Simulation summary

DFT (PBEsol) run on Al3Hf2Mn4 [P-3m1] finished: magnetic moment per atom = 0.33 μB/atom
DFT (PBEsol) run on AlCoCr6 [P4/mmm] (remark: doubtful) finished: magnetic moment per atom = 0.51 μB/atom
DFT (r2SCAN) run on CoSc3Zn2 [P4/mmm] finished: magnetic moment per atom = 0.07 μB/atom
DFT (r2SCAN) run on CaIrO3-type Fe2O3, -1.6% biaxial strain in the (001) plane finished: magnetic moment per atom = 1.97 μB/atom [measured: unstrained Fe2O3 (γ): saturation moment per atom = 0.48 μB (0 K)]
DFT (PBEsol) run on Ag3Mn3S8V [R-3m], on the lattice of Ag3Mn3VSe8 finished: magnetic moment per atom = 0.87 μB/atom
DFT (r2SCAN) run on UAg2 [Cmcm] finished: magnetic moment per atom = 1.15 μB/atom
hybrid DFT (HSE06) run on Ni7Rh [Fm-3m] finished: magnetic moment per atom = 0.90 μB/atom
hybrid DFT (HSE06) run on Na5CoSeO2 [P4/mmm] finished: magnetic moment per atom = 0.22 μB/atom
hybrid DFT (HSE06) run on Ca2CrO6Ta [C2/m] finished: magnetic moment per atom = 0.30 μB/atom
DFT (r2SCAN) run on TiFe4In [F-43m], +0.8% biaxial strain in the (111) plane (remark: doubtful) finished: magnetic moment per atom = 1.30 μB/atom
WC run on Cr5CuSe8 [F-43m], -1.2% biaxial strain in the (001) plane finished: magnetic moment per atom = 1.07 μB/atom
rMS-RPBEl run on ordered Co3Al0.5Ga0.5 [P4/mmm], +0.75% biaxial strain in the (110) plane finished: magnetic moment per atom = 1.09 μB/atom
DFT (PBEsol) run on MnPtCoSn [F-43m], at 4 GPa finished: magnetic moment per atom = 1.32 μB/atom
r²SCAN+SOC run on In2Mn [P4/mmm] finished: magnetic moment per atom = 1.12 μB/atom
DFT (PBEsol) run on Pd2Si2U [I4/mmm], +3.6% biaxial strain in the (001) plane, other dimensions held finished: magnetic moment per atom = 0.00 μB/atom
BEEF-vdW run on SmNi2Sb2 [I4/mmm] (remark: not the ground state) finished: magnetic moment per atom = 1.17 μB/atom
DFT (PBEsol) run on FePdNi [P-6m2] finished: magnetic moment per atom = 1.26 μB/atom
hybrid DFT (HSE06) run on CrCuO4 [Cmcm], +1.6% uniaxial strain along [100], other dimensions held finished: magnetic moment per atom = 0.17 μB/atom
hybrid DFT (HSE06) run on As2CeRu2 [I4/mmm] finished: magnetic moment per atom = 0.18 μB/atom [measured: saturation moment per atom = 0.234 μB (powder, in a saturating field, along c, 2 K, high-field magnetisation along the easy axis)]
DFT (r2SCAN) run on MnGeN2 [P63/mmc] finished: magnetic moment per atom = 0.72 μB/atom
DFT (PBEsol) run on CeCoSb2 [P4/nmm], spins parallel finished: magnetic moment per atom = 0.20 μB/atom
TASK run on MgMnSe2 [P-4m2], +2% biaxial strain in the (001) plane, other dimensions held finished: magnetic moment per atom = 1.25 μB/atom
TM run on Al2Fe5Ga [I4/mmm] finished: magnetic moment per atom = 0.53 μB/atom
hybrid DFT (HSE06) run on CoCu2Se4Si [Pmn2_1] (remark: not the ground state) finished: magnetic moment per atom = 0.37 μB/atom
BLYP run on CaCu2O6Zn3 [P31m] finished: magnetic moment per atom = 0.00 μB/atom
vdW-DF run on Mn3Nb2Ti [P4/mmm] finished: magnetic moment per atom = 0.03 μB/atom
BEEF-vdW run on CoTi8Zn3 [P4/mmm], +3% shear strain between [110] and [001] finished: magnetic moment per atom = 0.03 μB/atom
DFT (PBEsol) run on Ga2Mn2Y [P4/nmm] finished: magnetic moment per atom = 1.15 μB/atom
r²SCAN+rVV10 run on CrSeBr [C2/m] finished: magnetic moment per atom = 1.00 μB/atom
DFT (r2SCAN) run on Ba2O6SbTb [Fm-3m] finished: magnetic moment per atom = 0.60 μB/atom
LDA (VWN) run on CrFe2Ni5 [I4/mmm] (remark: doubtful) finished: magnetic moment per atom = 0.63 μB/atom
PBEsol+U+SOC run on CrO8RbS2 [P-3], on the lattice of KCrS2O8 finished: magnetic moment per atom = 0.25 μB/atom [measured: unstrained CrO8RbS2 (P-3): saturation moment per atom = 0.25 μB (powder, 1.8 K, magnetisation against field)]